Computed values

DFT (r2SCAN) predicts that Ca2SnS3 [Immm] has an a-axis length of 4.057 angstrom, a b of 5.746 angstrom, a cell length c of 12.26 angstrom, a calculated density of 3.428 g/cm3, an average distance from each atom to its closest neighbor of 2.852 angstrom and an average distance from S to its 6 nearest neighbors of 2.878 angstrom.

DFT (r2SCAN) gives GaCuO2 [C2/m] an a-axis length of 5.150 angstrom, a b of 2.974 angstrom, a cell length c of 5.983 angstrom, a calculated density of 6.254 g/cm3, an average distance from each atom to its closest neighbor of 1.890 angstrom and an average distance from Ga to its 6 nearest neighbors of 1.992 angstrom. As measured, GaCuO2 (R-3m) has a density of 6.034 g/cm³ (X-ray).

DFT (r2SCAN) predicts that BaMgAu2Zn2 [C2/m] has an a-axis length of 7.831 angstrom, a b of 4.532 angstrom, a cell length c of 7.616 angstrom, a calculated density of 8.433 g/cm3, an average distance from each atom to its closest neighbor of 2.822 angstrom and an average distance from Mg to its 12 nearest neighbors of 2.951 angstrom.

DFT (r2SCAN) gives CoAgTe4 [P2/m] (at 0.5 GPa) an a-axis length of 5.248 angstrom, a b of 3.966 angstrom, a cell length c of 7.367 angstrom, a calculated density of 7.337 g/cm3, an average distance from each atom to its closest neighbor of 2.598 angstrom and a minimum first-shell coordination distance d_min of Co of 2.549 angstrom.

DFT (r2SCAN) gives Ti2Cr [Cmcm] (-1% biaxial strain in the (001) plane) an a-axis length of 3.037 angstrom, a b of 12.70 angstrom, a cell length c of 4.638 angstrom, a calculated density of 5.486 g/cm3, an average distance from each atom to its closest neighbor of 2.432 angstrom and a minimum first-shell coordination distance d_min of Cr of 2.426 angstrom.

DFT (r2SCAN) gives Ca6PtAg [Amm2] (+1.5% uniaxial strain along [010]) an a-axis length of 9.520 angstrom, a b of 4.231 angstrom, a cell length c of 12.91 angstrom, a calculated density of 3.470 g/cm3, an average distance from each atom to its closest neighbor of 3.069 angstrom and a minimum first-shell coordination distance d_min of Ag of 3.136 angstrom.

DFT (r2SCAN) gives Ta3NbAs4 [C2] an a-axis length of 4.874 angstrom, a b of 11.72 angstrom, a cell length c of 4.874 angstrom, a calculated density of 11.16 g/cm3, an average distance from each atom to its closest neighbor of 2.612 angstrom and an interaxial angle β in the conventional cell of 90.09 °.

r2SCAN+rVV10 gives ZrTaSe3Te [P3m1] (at 4 GPa) an a-axis length of 3.538 angstrom, a cell length c of 12.76 angstrom, a calculated density of 7.646 g/cm3, an average distance from each atom to its closest neighbor of 2.656 angstrom and a mean Ta-site bond distance (CN = 6) of 2.606 angstrom.

DFT (r2SCAN) gives La6As2SbBi3 [C2/m] (at 6 GPa) an a-axis length of 19.44 angstrom, a b of 4.447 angstrom, a cell length c of 8.934 angstrom, a calculated density of 7.662 g/cm3, an average distance from each atom to its closest neighbor of 3.093 angstrom and a minimum first-shell coordination distance d_min of La of 3.042 angstrom.

DFT (r2SCAN) predicts that calcium nitride hydride [R-3m] has an a-axis length of 3.557 angstrom, a cell length c of 17.48 angstrom, a calculated density of 2.476 g/cm3 and an average distance from each atom to its closest neighbor of 2.462 angstrom.

DFT (r2SCAN) predicts that niobium germanium carbide MAX phase has an a-axis length of 3.262 angstrom, a cell length c of 12.47 angstrom, a calculated density of 7.816 g/cm3 and an average distance from each atom to its closest neighbor of 2.338 angstrom. In the lab, Nb2GeC (P63/mmc) shows a = 3.24, c = 12.82 Å and a density of 7.7 g/cm³ (theoretical density from lattice parameters).

DFT-PBEsol gives InSn [P-1] an a-axis length of 3.261 angstrom, a b of 3.360 angstrom, a cell length c of 5.684 angstrom, a calculated density of 7.428 g/cm3 and an average distance from each atom to its closest neighbor of 3.206 angstrom.

hybrid DFT (HSE06) gives Rb4HClBr2 [P2/m] (-2% uniaxial strain along [001]) an a-axis length of 8.254 angstrom, a b of 4.762 angstrom, a cell length c of 8.071 angstrom, a calculated density of 2.984 g/cm3, an average distance from each atom to its closest neighbor of 3.271 angstrom and a minimum first-shell coordination distance d_min of Cl of 3.285 angstrom.

DFT (r2SCAN) gives Mn3Ru [Pm-3m] (remark: doubtful) an a-axis length of 3.563 angstrom.

DFT (r2SCAN) predicts that RbBeCl3 [Cmc21] (+1.6% uniaxial strain along [001]) has an a-axis length of 6.898 angstrom, a cell length c of 5.851 angstrom, a calculated density of 2.450 g/cm3, an average distance from each atom to its closest neighbor of 2.275 angstrom, a minimum first-shell coordination distance d_min of Rb of 3.367 angstrom and a longest Rb bond length in the first coordination shell of 3.871 angstrom.

DFT-PBEsol predicts that hexagonal tricobalt nitride (-2.25% biaxial strain in the (11-20) plane) has an a-axis length of 4.418 angstrom, a cell length c of 4.177 angstrom, a calculated density of 8.778 g/cm3, an average distance from each atom to its closest neighbor of 1.828 angstrom, a minimum first-shell coordination distance d_min of N of 1.828 angstrom and a longest N bond length in the first coordination shell of 1.852 angstrom. As measured, unstrained Co3N (hexagonal close-packed) has a density of 7.92 g/cm³.

DFT (r2SCAN) gives Ni5AuSn6 [R-3] an a-axis length of 6.965 angstrom, a cell length c of 15.33 angstrom, a calculated density of 9.304 g/cm3, an average distance from each atom to its closest neighbor of 2.553 angstrom, a minimum first-shell coordination distance d_min of Ni of 2.535 angstrom and a longest Ni bond length in the first coordination shell of 2.742 angstrom.

DFT-PBEsol gives Sn2STe [Cm] an a-axis length of 7.390 angstrom, a b of 4.264 angstrom, a cell length c of 7.306 angstrom, a calculated density of 6.085 g/cm3, an average distance from each atom to its closest neighbor of 2.918 angstrom and an average distance from Te to its 6 nearest neighbors of 3.119 angstrom.

DFT (r2SCAN) predicts that MgGa2HfO6 [R3] (-1.2% uniaxial strain along [11-20]) has an a-axis length of 5.140 angstrom, a cell length c of 13.81 angstrom, a calculated density of 6.968 g/cm3, an average distance from each atom to its closest neighbor of 1.942 angstrom, a minimum first-shell coordination distance d_min of Hf of 2.018 angstrom and a longest Hf bond length in the first coordination shell of 2.162 angstrom.

hybrid DFT (HSE06) predicts that SrPtO3 [Imma] (-1% biaxial strain in the (100) plane) has an a-axis length of 5.538 angstrom, a b of 7.784 angstrom, a cell length c of 5.643 angstrom, a calculated density of 9.030 g/cm3, an average distance from each atom to its closest neighbor of 2.084 angstrom and a minimum first-shell coordination distance d_min of Pt of 2.009 angstrom.

DFT (r2SCAN) predicts that ScHfAg [P21/m] has an a-axis length of 3.223 angstrom, a b of 4.912 angstrom, a cell length c of 7.996 angstrom, a calculated density of 8.873 g/cm3, an average distance from each atom to its closest neighbor of 2.982 angstrom and an average distance from Sc to its 12 nearest neighbors of 3.093 angstrom.

DFT (r2SCAN) gives LuCoIrGe2 [I-4m2] (-1.5% biaxial strain in the (001) plane) an a-axis length of 3.932 angstrom, a cell length c of 10.29 angstrom, a calculated density of 11.93 g/cm3, an average distance from each atom to its closest neighbor of 2.510 angstrom, a minimum first-shell coordination distance d_min of Co of 2.376 angstrom and a longest Co bond length in the first coordination shell of 2.376 angstrom.

DFT (r2SCAN) predicts that GaAl3N4 [P-43m] (+1.5% biaxial strain in the (111) plane) has an a-axis length of 4.437 angstrom, a calculated density of 3.930 g/cm3, an average distance from each atom to its closest neighbor of 1.904 angstrom, a minimum first-shell coordination distance d_min of N of 1.894 angstrom, a longest N bond length in the first coordination shell of 1.971 angstrom and a relative change in the (111) interplanar spacing of -0.540 %.

DFT (r2SCAN) predicts that Cs4AuCuAs2 [C2/m] (at 2 GPa) has an a-axis length of 7.683 angstrom, a b of 10.89 angstrom, a cell length c of 6.268 angstrom, a calculated density of 5.967 g/cm3, an average distance from each atom to its closest neighbor of 2.975 angstrom and a minimum first-shell coordination distance d_min of Cs of 3.593 angstrom.

r2SCAN+rVV10 gives Ti2PtSSe5 [P3m1] (at 4 GPa) an a-axis length of 3.534 angstrom, a cell length c of 16.42 angstrom, a calculated density of 6.711 g/cm3, an average distance from each atom to its closest neighbor of 2.494 angstrom and a mean Ti-site bond distance (CN = 6) of 2.536 angstrom.

DFT (r2SCAN) predicts that BaVNiSb2 [I-4m2] has an a-axis length of 4.310 angstrom, a cell length c of 13.71 angstrom, a calculated density of 6.397 g/cm3, an average distance from each atom to its closest neighbor of 2.812 angstrom and an average distance from Ba to its 20 nearest neighbors of 3.930 angstrom.

DFT-PBEsol predicts that wakefieldite (yttrium orthovanadate) has an a-axis length of 7.108 angstrom, a cell length c of 6.246 angstrom, a calculated density of 4.290 g/cm3, an average distance from each atom to its closest neighbor of 1.806 angstrom and an average distance from Y to its 8 nearest neighbors of 2.353 angstrom. Measurements on it find a = 7.118, c = 6.289 Å (zircon, 293 K, diffraction) and a density of 4.22 g/cm³ (298 K).

DFT (r2SCAN) gives InGaAl2N4 [C2/m] (at 7.5 GPa) an a-axis length of 9.921 angstrom, a b of 2.970 angstrom, a cell length c of 5.178 angstrom, a calculated density of 6.508 g/cm3, an average distance from each atom to its closest neighbor of 2.038 angstrom and a minimum first-shell coordination distance d_min of Ga of 2.128 angstrom.

DFT (r2SCAN) predicts that ZrNbV4 [F-43m] (+0.5% uniaxial strain along [111]) has an a-axis length of 7.226 angstrom, a calculated density of 6.830 g/cm3, an average distance from each atom to its closest neighbor of 2.693 angstrom, a minimum first-shell coordination distance d_min of V of 2.542 angstrom, a longest V bond length in the first coordination shell of 2.566 angstrom and a mean transverse strain ε_trans of -0.253 %.

DFT (r2SCAN) predicts that vanadium(III) sulfide [R-3c] (at 6 GPa) has an a-axis length of 5.588 angstrom, a cell length c of 16.53 angstrom, a calculated density of 4.415 g/cm3, an average distance from each atom to its closest neighbor of 2.296 angstrom, a minimum first-shell coordination distance d_min of V of 2.296 angstrom and a longest V bond length in the first coordination shell of 2.356 angstrom. Experiment gives V2S3 (phase not stated) at ambient pressure a density of 4.72 g/cm³ (294 K).

DFT (r2SCAN) gives In6P4AsSb [P3m1] an a-axis length of 4.263 angstrom, a cell length c of 21.11 angstrom, a calculated density of 5.045 g/cm3 and an average distance from each atom to its closest neighbor of 2.596 angstrom.

DFT (r2SCAN) predicts that HfZrIn [P4/nmm] (-2.4% biaxial strain in the (110) plane) has an a-axis length of 4.193 angstrom, a cell length c of 7.639 angstrom, a calculated density of 9.517 g/cm3, an average distance from each atom to its closest neighbor of 2.918 angstrom, a minimum first-shell coordination distance d_min of Hf of 2.906 angstrom and a longest Hf bond length in the first coordination shell of 3.296 angstrom.